Calculated properties

r²SCAN predicts that orthorhombic La3Ru8B6 in Fmmm, no. 69 has an E_f of -0.5 eV atom⁻¹. HSE06 gives rhombohedral Cs4B6Sb11 in R3, no. 146 an E_f of -0.2 eV atom⁻¹. r²SCAN gives tetragonal LiBeAs in P4/nmm, no. 129 (temperature: 300) a κL,c(300 K) from DFT (r2SCAN) + phonon BTE of 4.76 W m⁻¹ K⁻¹. GGA-PBEsol gives LiHf2Ge2 in P4/mbm a B0 of 115 GPa. r²SCAN predicts that hexagonal Ti3NbN4 in P6_3/mmc, no. 194 has a formation energy with respect to competing phases of 9 meV/atom and a density of states at the Fermi level of 0.49 per eV per atom. In experiments on MgCO3 (R-3c), the volume is 9.31 Å³/atom (297 K, diffraction). r²SCAN predicts that calcite-type MgCO3 has a volume per atom of 9 Å3/atom. r²SCAN predicts that ScMo2B6 in R-3m has a mass density of 5.97 g/cm3, a formation energy with respect to competing phases of 28 meV/atom, an E_coh of 6.46 eV atom⁻¹ and a density of states at the Fermi level of 0.20 per eV per atom. r²SCAN gives NASICON-type CaTi4(PO4)6 a B0 of 71 GPa. r²SCAN predicts that Ag6Cd3Sb4Se9S3 in P1 has a net magnetic moment μ of 0.0 Bohr magnetons per atom. r2SCAN+U predicts that tetragonal MoO2 has a maximum local magnetic moment of 1.24 μ_B, a magnetisation μ0M of 0.67 T, a magnitude of the spin polarisation of the Fermi-level density of states of 100 % and an energy of the lowest non-ferromagnetic order relative to the ferromagnetic state of 95.5 meV per magnetic atom. perturbation theory (r2SCAN) gives YCdSbTe in P3m1 (temperature: 900, bands: hse06, carriers: holes, doping: 19) a high-frequency dielectric constant used as input to AMSET of 11.3. r2SCAN, with independent particles predicts that kotulskite (PdTe) in P63/mmc has a k_film(365 nm) of 1.44 and a refractive index n of the film at 365 nm of 1.73. r²SCAN predicts that a (010)-oriented surface of monoclinic MgGa6Al5Nb3O24 in Cm, no. 8 has a surface energy σ of 1.6 J/m^2. r2SCAN+U, at 300 K with vibrations predicts that rhombohedral ZnBeFe2Si2O8 in R3, no. 146 has a vibrationally corrected r²SCAN+U equilibrium volume at room temperature of 11.74 Å3/atom. HSE06 gives tetragonal Li2AuAlAs2 in I-42d, no. 122 a computed band gap of 0.9 eV. DD-r2SCANH with spin-orbit coupling predicts that CdGeN2 in Pna21 has a smallest vertical gap relative to the band gap Eg, both from DD-r2SCANH of 0.00 eV. r²SCAN predicts that a (110)-oriented surface of orthorhombic ZnSnP2 in Pna2_1, no. 33 (remark: may be polar) has a surface energy σ of 0.8 J/m^2. r²SCAN predicts that monoclinic AlBN2 in P2, no. 3 has a computed band gap of 2.8 eV. r²SCAN predicts that monoclinic KNaGdScS4 in P2/m, no. 10 has an E_f of -2.1 eV atom⁻¹. HSE06 predicts that half-Heusler LaPdBi (temperature: 300) has a highest principal lattice thermal conductivity at room temperature from the Peierls–Boltzmann equation with the HSE06 hybrid functional of 3.52 W m⁻¹ K⁻¹, a direction-averaged LTC in the isotopically pure limit at room temperature (phonon BTE at the HSE06 level) of 3.57 W m⁻¹ K⁻¹, a Γ_4ph/Γ_total of heat-carrying phonons (HSE06, 300 K) of 14 %, a κ-weighted median phonon MFP (HSE06, BTE, 300 K) of 20.4 nm, an aa component of the lattice thermal conductivity tensor at room temperature (phonon Boltzmann equation, DFT-HSE06) of 3.52 W m⁻¹ K⁻¹ and a phononic thermal conductivity κph parallel to the crystallographic b axis at room temperature from the BTE at the HSE06 level of 3.52 W m⁻¹ K⁻¹. isotropic Eliashberg theory in r2SCAN predicts that cubic RbCrN2 in Fd-3m, no. 227 (spin-orbit: if heavy) has a superconducting critical temperature Tc (isotropic Migdal–Eliashberg, r2SCAN, with any spin–orbit coupling correction) of 2.8 K. r2SCAN, for the best-conducting or the mean polarisation gives cubic Zn3AlSe4 in P-43m, no. 215 an energy ħω_pl of the lowest plasma resonance (highest-conductivity or mean polarisation) of 1.53 eV. r2SCAN+rVV10 predicts that monoclinic ordered Sn0.5Ge0.5Te in P2_1/m, no. 11 has a lattice contribution to the thermal conductivity along a at room temperature (Boltzmann transport, r2SCAN functional) of 0.61 W m⁻¹ K⁻¹, a lattice contribution to the thermal conductivity along b at room temperature (Boltzmann transport, r2SCAN meta-GGA) of 2.95 W m⁻¹ K⁻¹, a κL,c(300 K) from DFT (r2SCAN) + phonon BTE of 1.43 W m⁻¹ K⁻¹, a phonon mean free path at which the normalized cumulative κL reaches 0.5 (BTE with r2SCAN, T = 300 K) of 12.2 nm, a mean κ_lat at room temperature with no phonon–isotope scattering (r2SCAN phonon BTE) of 1.71 W m⁻¹ K⁻¹ and a r2SCAN BTE 4ph share of heat-carrying phonon scattering at room temperature of 19.0 %. Boltzmann equation in PET-MAD, on a structure that the potential relaxed and DFT didn't gives Cu3AsS3 in P213 (temperature: 300) a MLIP-BTE average phonon linewidth normalized by frequency at room temperature of 12.85 %.